DFT results

Task: estimate the r²SCAN+D4 result for COSCl2 (P21/c).
Answer: ΔHf -0.49 eV atom⁻¹

Q: What does PBE give for TlHo (Cmcm) (remark: 4f moments left out)?
A: The magnetization M is 0.00 μB/atom.

Task: estimate the PBE result for PdLaO3 (Pnma).
Answer: cell volume per atom 13.3 Å³/atom
Experimentally, PdLaO3 (Pnma) has a volume of 12.86 Å³/atom (diffraction).

Q: What does r²SCAN+rVV10 give for Bi2UO6 (P-3m1)?
A: The calculated density is 10.10 g/cm^3, the ΔE vs. competing phases is 47 meV atom⁻¹ and the cohesive energy Ec is 5.36 eV atom⁻¹.

Q: What does r²SCAN+U give for NiNa2F4 (P21/c) (element: Na)?
A: The energy above hull (E_hull) of the Na-free host framework is 96 meV atom⁻¹.

Q: What does r2SCAN give for Ba2LiNCl2 (R3m)?
A: The ΔHf is -1.71 eV atom⁻¹.

Task: estimate the HSE06 result for KMoO6As (C2/c).
Answer: calculated direct band gap 4.56 eV

Task: estimate the r2SCAN result for LuTl2 (Cmmm).
Answer: magnetization M 0.00 μB/atom

Task: estimate the an optimally tuned hybrid (PBE-based, with a spin-orbit correction) result for AuPS4 (C2/m).
Answer: calculated direct–fundamental bandgap difference (optimally tuned hybrid functional) 0.29 eV

Q: What does r²SCAN+rVV10 with independent particles and G0W0's gap, at long wavelengths give for In2Li2GeSe6 (Cc) (gap: G0W0, wavelength: 589, thickness: 500)?
A: The long-wavelength refractive index (IPA) is 2.36 and the Δn(ω→0) in the IPA is 0.054.

Task: estimate the r²SCAN+D4 result for PF3 (P213).
Answer: cell volume per atom 18.0 Å³/atom

Task: estimate the r2SCAN result for FeCoSr2O6 (I4/mmm).
Answer: calculated density 5.80 g/cm^3, ΔE vs. competing phases 39 meV atom⁻¹, cohesive energy Ec 5.12 eV atom⁻¹ and DOS(EF) 0.34 per eV per atom

Task: estimate the optB86b-vdW result for BiLu4O4I (P2/m).
Answer: magnetization M 0.00 μB/atom

Q: What does HSE06 give for SnSr2Tl2S4 (P-3m1)?
A: The calculated VBM–CBM gap is 1.98 eV.

Task: estimate the r2SCAN result for LaZnSn (P-6m2).
Answer: magnetization M 0.00 μB/atom

Q: What does r²SCAN+U give for FeRb3F5 (P4/mmm)?
A: The cell volume per atom is 18.7 Å³/atom.

Task: estimate the r2SCAN result for Ta3Co2Ge3C (P63/mcm).
Answer: ΔHf -0.25 eV atom⁻¹

Task: estimate the r²SCAN+U result for BaFe2CmO5 (P4/mmm).
Answer: maximum atomic magnetic moment μ_max 6.51 μB, μ0M 0.00 T and min(E_non-FM) − EFM -95 meV per magnetic atom

Q: What does r²SCAN+rVV10 give for double perovskite Ba2YBiO6 (Fm-3m)?
A: The ΔHf is -2.74 eV atom⁻¹.

Q: What does r2SCAN give for ScTl3F6 (P-1)?
A: The calculated density is 7.06 g/cm^3, the ΔE vs. competing phases is 12 meV atom⁻¹ and the cohesive energy Ec is 4.41 eV atom⁻¹.

Q: What does r2SCAN give for Co2As3S3 (R3)?
A: The calculated density is 5.50 g/cm^3, the ΔE vs. competing phases is 119 meV atom⁻¹ and the cohesive energy Ec is 3.65 eV atom⁻¹.

Task: estimate the HSE06 result for CuCs2AsSe4 (Fddd).
Answer: calculated direct band gap 1.37 eV

Task: estimate the r2SCAN result for LiMn3Co3P4 (P-6m2).
Answer: cell volume per atom 12.0 Å³/atom

Q: What does PBEsol give for PbMnO4B (Pnma)?
A: The cell volume per atom is 12.1 Å³/atom.
When PbMnO4B (Pnma) is measured, the volume is 12.16 Å³/atom (diffraction).